Computed values

| Crystal | Symmetry | System | Functional | Result | experimental value |
|---|---|---|---|---|---|
| WVS4 | P-6m2 | at the lattice parameters of WMoS4 | rev-vdW-DF2 | density of states within about 0.2 eV of the Fermi level 0.322 states/eV per atom; spin polarisation near the Fermi level -37.12 %; largest spin moment on one atom 0.702 μB | - |
| InGaNAs | Pm | [010] axis strained uniaxially by +0.5% | DFT (PBEsol) | longest distance from Ga to its first shell of neighbours 2.140 Å; mean transverse strain -0.128 % | - |
| PbGe2C | P3m1 | at a pressure of 0.5 GPa | DFT (LDA) | density of states within about 0.2 eV of the Fermi level 0.464 states/eV per atom | - |
| Mg2Al5 | C2/m | at the lattice parameters of In2Al5 | DFT (LDA) | mean distance to the nearest neighbour 2.774 Å; mean distance from the Mg site to its 10 nearest neighbours 3.044 Å | - |
| InNbO4 | Cmmm | +2% biaxial strain in the (001) plane | DFT (PBEsol) | volume 12.7 Å³/atom | unstrained InNbO4 (P2/c): volume 11.96 Å³/atom (diffraction) |
| Sn2Ge3Se2Te3 | Cm | (001)-plane biaxial strain: +1.5% | DFT (PBEsol) | energy relative to the unstrained cell 3.014 meV/atom; mean in-plane stress, positive in tension 1.230 GPa | - |
| ordered InP0.5As0.5 | Pm | (001)-plane biaxial strain: -0.5% | SevenNet-l3i5 (machine-learned potential) | energy relative to the unstrained cell 0.460 meV/atom; mean in-plane stress, positive in tension -0.533 GPa | - |
| NaLiLa2Sn4O12 | Pm | - | MACE-MPA-0 (machine-learned potential) | formation energy -2.28 eV/atom | - |